[PET-OMat-S (machine-learned potential)] Al5NP3As in Imm2 (remark: without LO-TO splitting): ω_max(Γ) = 510 cm^-1
[DFT-PBE] Al4PAs2Sb in R3m, rhombohedral: average electron effective mass = 0.34 m0
[DFT (LDA)] 1T-PtSe2, pressurized to 1.5 GPa: near-Fermi-level density of states (DOS, window half-width ≈ 0.2 eV) = 0.252 states/eV per atom
[DFT-PBEsol] Zn3S2Se in P3m1, trigonal, ε_biax = +2% in the (0001) plane: E_strain = 6.570 meV atom⁻¹, average in-plane stress (tensile positive) = 2.800 GPa
[PET-OMat-S (machine-learned potential)] CoNi3Ge2Si2 in Pm, monoclinic, -3% uniaxial deformation along [010]: mean atomic volume = 13 A^3/atom
[DFT-PBEsol] intermetallic Na2MgSn in P63/mmc, hexagonal: ΔE_f = -0.2 eV per atom
[GFN1-xTB (tight binding)] GaB5N5P in P3m1, trigonal: frequency of the lowest Γ-point optical mode (negative values denote imaginary frequencies) = 109.0 cm^-1
[rev-vdW-DF2] litharge (PbO), ε_biax = +2.25% in the (001) plane: mean atomic volume = 21 A^3/atom [experiment: unstrained PbO (P4/nmm): volume 19.64 Å³/atom (diffraction)]
[HSEsol] HfS2 (hafnium sulfide), 2D form, +1% uniaxial strain along the shortest lattice vector: electron affinity χ = 4.9 eV
[DFT (r2SCAN)] Ba2TiSnO6 in P4/mmm, +2% biaxial strain in the (001) plane: mean atomic volume = 14 A^3/atom
[r2SCAN+rVV10] wurtzite-derived MgGeN2: average electron effective mass = 0.26 m0
[DFT-PBE] Cd2SeTe in R-3m: mean atomic volume = 26 A^3/atom
[DFT-PBEsol] Ge3Si3Sb8 in Pm, monoclinic: mean bond length between the Sb site and its 3 nearest neighbours = 2.679 Å
[DFT (r2SCAN)] PtNiSi2 (platinum nickel silicide) in Pmn21, orthorhombic: near-Fermi-level density of states (DOS, window half-width ≈ 0.2 eV) = 0.254 states/eV per atom
[DFT-PBE] AuCuSnBi in P3m1, +2% biaxial strain in the (11-20) plane: lattice strain perpendicular to the (11-20) planes = -2.500 %
[DFT-PBEsol] GeS, 2D form, uniaxial strain of +1.2% in the sheet plane, transverse to the shortest primitive vector (remark: doubtful): unit cell dimension b = 4.081 Å
[PW91] Pb2TeSeO6 in Pm, monoclinic: calculated lowest direct bandgap = 2.613 eV
[MACE-MPA-0 (machine-learned potential)] KBaFe4As4 in C2/m, +2.25% biaxial strain in the (100) plane, other dimensions held: E_strain = 10.85 meV atom⁻¹, average in-plane stress (tensile positive) = 3.711 GPa
[DFT-PBEsol] Nb4Ni3P8 (niobium nickel phosphide) in P-4m2, tetragonal: near-Fermi-level density of states (DOS, window half-width ≈ 0.4 eV) = 0.416 states/eV per atom
[DFT-PBE] Y2TaPO8 in Cm, monoclinic: ΔE_f = -2.8 eV per atom
[DFT-PBE] rock-salt LiCl, +2% uniaxial deformation along [111]: frequency of the lowest Γ-point optical mode (negative values denote imaginary frequencies) = 166.1 cm^-1
[PET-OMat-S (machine-learned potential)] MgZn4Se5 (magnesium zinc selenide) in R3m, rhombohedral (remark: without LO-TO splitting): ω_max(Γ) = 312 cm^-1
[SevenNet-0 (machine-learned potential)] Ga5AlAs6 (gallium aluminum arsenide) in Cm, monoclinic, -0.8% uniaxial deformation along [001]: E_strain = 0.354 meV atom⁻¹, uniaxial tensile stress (negative in compression) = -0.597 GPa
[Tersoff (force field)] SiGe in Cm, -3% biaxial strain in the (010) plane, other dimensions held: E_strain = 27.24 meV atom⁻¹, average in-plane stress (tensile positive) = -7.314 GPa